palladium platinum germanide (PdPtGe2) (#11); r2SCAN; crystallographic density Dx: 11.37 g/cm³; formation energy with respect to competing phases: -9 meV atom⁻¹; E_coh: 4.85 eV/atom; D(EF): 0.26 per eV per atom
strontium bromide iodide (#62); HSE06; calculated VBM–CBM gap: 4.57 eV; vs experiment: optical gap = 5.7 eV (78 K)
PdF2-type magnesium fluoride, Li-for-Mg substitution (LiMg); r²SCAN, against HSE06's band edges; depth of the defect's deepest level from the nearer band edge: 2.85 eV; acceptor ionisation energy (EA − EV): 2.85 eV; classical barrier for nonradiative carrier capture: 0.73 eV; E_peak of the acceptor emission: 3.15 eV
α-PbSnF4 (P4/nmm), (001) surface; r²SCAN+rVV10 (remark: the crystal distorts in a learned potential); semi-local DFT electron affinity (EA): 2.34 eV; E_vac − E_VBM (semilocal DFT): 5.96 eV
TaFeGe (Pnma); PBEsol; crystallographic density Dx: 12.46 g/cm³; formation energy with respect to competing phases: -46 meV atom⁻¹; D(EF): 0.82 per eV per atom
CoFe4SiB2 (#140); r2SCAN; surface energy of the most stable facet and termination: 2.04 J m-2; work function Φ for the most stable facet and termination: 4.80 eV
zinc beryllium selenide (Zn3BeSe4) (#215), As-for-Se substitution (AsSe); r²SCAN, against HSE06's band edges; acceptor ionisation energy (EA − EV): 0.93 eV; depth of the defect's deepest level from the nearer band edge: 0.93 eV
C4P2F12 (#14); r²SCAN+rVV10; mean atomic volume: 12.9 Å^3/atom
CrB-type scandium monosilicide, (010)-oriented surface; r²SCAN+rVV10; surface energy σ: 1.39 J m-2
strontium magnesium nitride (SrMg2N2) (#164), (10-11)-oriented surface; r2SCAN; ionisation energy: 3.00 eV
barium calcium nickel fluoride (Ba8CaNi7F32) (#1); r²SCAN+U (remark: the magnetic order is undecided); magnetic moment: 0.04 μB/atom
Hf2Zn (I4/mmm); r2SCAN; bulk modulus: 118 GPa